WC gives CuNi [Pm-3m] a net magnetization of 0.00 Bohr magnetons per atom.

HSE06 gives InMg2N [R-3m] a calculated band gap of 0.00 eV.

PBEsol predicts that ordered CaZn0.5Cd0.5Si [C2/m] has a shear sound speed (polycrystalline) of 3.125 km s⁻¹ and an elastic-constant Debye temperature T_D of 369.8 K.

LDA predicts that Al3Rh2Nb [P4/mmm] (remark: doubtful: it includes the strain energy of another functional's geometry) has a formation energy per atom of -0.81 eV/atom.

LDA gives ordered Cd0.75Zn0.25S [P3m1] a formation energy per atom of -0.71 eV/atom.

MACE-MPA-0 (machine-learned potential) predicts that PbGe3 [R-3m] (on the lattice of SnGe3) (remark: without LO-TO splitting) has a highest-frequency Γ mode without LO–TO splitting of 271 cm⁻¹.

optB88-vdW predicts that CuPdYLa [Amm2] has a formation energy per atom of -0.58 eV/atom.

LDA gives Ga2Cu2La [I4/mmm] a volume per atom of 17.5 Å^3/atom.

PBEsol predicts that CuIrMoW [Pmmm] has a lowest zone-center optical phonon frequency (negative if imaginary) of 120.0 cm⁻¹.

Experiment gives unstrained BiVO4 (C2/c) a static permittivity of 68 (polycrystal, microwave measurement at 5 GHz). PBEsol predicts that tetragonal scheelite BiVO4 [I41/a] (-1% biaxial strain in the (001) plane) has a static ε_r of 46.7.

r2SCAN gives RhMnHf2 [P4/mmm] (+0.8% [110] uniaxial strain) (remark: without LO-TO splitting) a highest-frequency Γ mode without LO–TO splitting of 246 cm⁻¹.

r2SCAN gives Cu2NiSiO4 [P2/m] a mean distance between the silicon site and the 6 closest atoms of 1.808 Å.

LDA predicts that CuBaSiGe2 [I4mm] has a density of states within about 0.2 eV of the Fermi energy of 0.192 states/eV per atom.

PBEsol gives HfZrAg2Cu2Al2 [P-4m2] a density of states within about 0.2 eV of the Fermi energy of 0.345 states/eV per atom.

HSE06 predicts that Ir2CuCr3Zr6 [Cmmm] has a net magnetization of 0.53 Bohr magnetons per atom.

r2SCAN+D3(BJ) gives Pt2TaS3Se3 [P3m1] (-1.6% [1-100] uniaxial strain) a lowest zone-center optical phonon frequency (negative if imaginary) of 20.91 cm⁻¹.

PBEsol predicts that In2GeTe [I-42d] (under biaxial strain of +1.6% in the (001) plane, other dimensions fixed) has an E_strain of 4.563 meV/atom and a mean in-plane stress (negative in compression) of 1.361 GPa.

PBEsol predicts that In4ZnN4S [R3m] has a formation energy per atom of -0.13 eV/atom.

CAM-B3LYP gives B7P2As3Sb2 [R3m] a calculated smallest valence-to-conduction band gap at the same k-point of 4.909 eV.

HSE06 gives Al6GaP4As3 [R3m] (under biaxial strain of +2% in the (11-20) plane, other dimensions fixed) a calculated smallest valence-to-conduction band gap at the same k-point of 2.258 eV.

PBEsol predicts that ordered Mg0.5Zn0.5SiO3 [I222] has a calculated band gap of 3.95 eV.

PBEsol gives Zn2Fe2OTe3 [C222] a volume per atom of 21.1 Å^3/atom.

LDA predicts that MoN2F4 [P-1] (+0.8% [100] uniaxial strain) has a maximum local spin moment of 0.966 μB.

r2SCAN gives HfPt2Au [P4/mmm] (on the lattice of HfPt2Ni) (remark: without LO-TO splitting) a highest-frequency Γ mode without LO–TO splitting of 200 cm⁻¹.